First-principles data

According to LDA, MgBeSe2 (space group No. 8) has a computed minimum direct band gap of 2.685 eV.
At the HSE06 level, Rb2SiCl6 (space group No. 225) shows a computed minimum direct band gap of 4.747 eV.
According to evGW0@r²SCAN, ordered Sn0.8Ge0.2S0.8Se1.2 (space group No. 156) has a computed minimum direct band gap of 1.284 eV.
According to DD-RSH-CAM, KBiSe2 (space group R3m) (at 3 GPa) has a computed minimum direct band gap of 2.139 eV. In experiments on KBiSe2 (alloy, Fm-3m) at ambient pressure, the band gap is 0.84 eV (diffuse reflectance).
At the PBEsol+D3(BJ) level, ordered Cs1.5Rb0.5CuP (space group No. 6) shows a computed minimum direct band gap of 0.834 eV.
At the HSE06 level, ordered ZnS0.4Se0.2Te0.4 (space group No. 160) ([1-100] axis strained uniaxially by +1%) shows a computed minimum direct band gap of 1.257 eV, an energy relative to the unstrained structure of 0.564 meV per atom and a stress along the uniaxial loading direction (positive for tension) of 0.750 GPa.
At the HSE06 level, lead metatantalate (space group No. 123) ([001] axis strained uniaxially by +2.25%) shows a computed minimum direct band gap of 3.676 eV.
At the HISS level, Al2Se3 (space group Cc) shows a computed minimum direct band gap of 3.467 eV. In the lab, it shows a band gap of 3.1 eV.
At the rMS-RPBEl level, Ba3CaFe2O9 (space group P-3m1) shows a computed minimum direct band gap of 1.075 eV.
According to HISS+SOC, ordered In0.75Al0.25As (space group No. 156) has a computed minimum direct band gap of 1.144 eV.
At the HISS+SOC level, NaHClBr (space group No. 8) ((100) plane strained biaxially by -0.75%) shows a computed minimum direct band gap of 6.266 eV.
At the HSE06 level, Cs3Au2I (space group No. 71) shows a computed minimum direct band gap of 3.356 eV.